{"formula": "HoSI", "sg": "R-3m", "xc": "DFT-PBE", "mass density [g/cc]": 5.24, "decomposition energy ΔE_d (compound minus competing phases) [meV/atom]": 36}
{"formula": "Sr2MnSbO6", "sg": "C2/m, No. 12", "xc": "DFT-r2SCAN", "calculated electronic band gap [eV]": 0.17}
{"formula": "LuTaO4", "sg": "P212121, No. 19", "case": "no spin", "xc": "DFT-r2SCAN", "mass density [g/cc]": 10.40, "cohesive energy (E_coh) [eV per atom]": 7.37, "experimental value": "LuTaO4 (phase not stated): density = 9.75 g/cm³"}
{"formula": "Na3PbF6", "sg": "P21/c, No. 14", "xc": "DFT-r2SCAN", "calculated electronic band gap [eV]": 0.42}
{"formula": "Na3BrCl2", "sg": "P-3m1, No. 164", "xc": "DFT-HSE06", "volume [Å3/atom]": 24.0}
{"formula": "KSiClO3", "sg": "R3m, No. 160", "xc": "r²SCAN+rVV10", "calculated direct gap E_g^dir [eV]": 4.39}
{"formula": "MgSnF6", "sg": "R-3", "xc": "DFT-r2SCAN", "magnetization M [μB/atom]": 0.00}
{"formula": "Tl2Cu3GaSe4", "sg": "P42/mcm, No. 132", "xc": "DFT-HSE06", "calculated electronic band gap [eV]": 0.83}
{"formula": "PuRu2Si2", "sg": "I4/mmm, No. 139", "xc": "DFT-r2SCAN", "max. atomic moment [Bohr magnetons]": 4.84, "spontaneous magnetization [T]": 0.00, "Fermi-level spin polarization magnitude [%]": 0.0, "lowest energy among non-FM spin configurations, referenced to FM [meV per magnetic atom]": -5}
{"formula": "TaNi", "sg": "P4/mmm, No. 123", "xc": "DFT-r2SCAN", "volume [Å3/atom]": 14.2}
{"formula": "Ba2Cd", "sg": "I4/mmm, No. 139", "xc": "DFT-PBE", "magnetization M [μB/atom]": 0.00}
{"formula": "Sn3IrI3", "sg": "I4132", "xc": "DFT-r2SCAN", "formation energy from the elements [eV per atom]": -0.24}
{"formula": "NpZrC2", "sg": "P4/nmm, No. 129", "xc": "DFT-r2SCAN", "K_0 [GPa]": 159}
{"formula": "KScSe2", "sg": "R-3m, No. 166", "xc": "r²SCAN+rVV10", "mass density [g/cc]": 3.91, "decomposition energy ΔE_d (compound minus competing phases) [meV/atom]": -141, "cohesive energy (E_coh) [eV per atom]": 4.53}
{"formula": "Rb2La2Ti3O10", "sg": "I4/mmm", "xc": "r²SCAN+rVV10", "magnetization M [μB/atom]": 0.00}
{"formula": "Mg5Ag", "sg": "P-6m2, No. 187", "xc": "DFT-r2SCAN", "volume [Å3/atom]": 21.1}
{"formula": "MnFeF4", "sg": "P2/m, No. 10", "xc": "r²SCAN+U", "max. atomic moment [Bohr magnetons]": 4.22, "spontaneous magnetization [T]": 0.77, "lowest energy among non-FM spin configurations, referenced to FM [meV per magnetic atom]": -10.6}
{"formula": "CrVBr4", "sg": "C2/c, No. 15", "xc": "r²SCAN+U", "mass density [g/cc]": 4.30}
{"formula": "Co4O3(PO4)2", "sg": "P-1, No. 2", "xc": "r²SCAN+U", "volume [Å3/atom]": 9.8}
{"formula": "VSiC2", "sg": "R-3m, No. 166", "xc": "DFT-r2SCAN", "max. atomic moment [Bohr magnetons]": 0.59, "spontaneous magnetization [T]": 0.22, "Fermi-level spin polarization magnitude [%]": 21, "lowest energy among non-FM spin configurations, referenced to FM [meV per magnetic atom]": 10}
{"formula": "SbTe", "sg": "P-3m1, No. 164", "xc": "vdW-DF-cx", "exfoliation energy (E_exf) [meV Å⁻²]": 26.2, "ionisation energy of a free-standing layer [eV]": 4.50, "net sheet magnetisation of a free-standing layer [μB per nm²]": 0, "calculated E_g(monolayer) − E_g(bulk) [eV]": 0.00, "vacuum-level shift from one side of a freestanding layer to the other [eV]": 0.00}
{"formula": "N2O4", "sg": "P21/c, No. 14", "xc": "r²SCAN+rVV10", "K_0 [GPa]": 13, "experimental value": "N2O4 (ionic nitrosonium nitrate, orthorhombic, Pna21): bulk modulus = 45.2 GPa (298 K, Birch-Murnaghan fit, extrapolated to zero pressure, X-ray diffraction compression)"}
{"formula": "CaAgN", "sg": "I4/mmm, No. 139", "xc": "r²SCAN+rVV10", "volume [Å3/atom]": 18.1}
{"formula": "TiO2", "sg": "Im-3m, No. 229", "xc": "DFT-PBE", "volume [Å3/atom]": 29.1, "experimental value": "TiO2 (P42/mnm): volume = 10.41 Å³/atom (diffraction)"}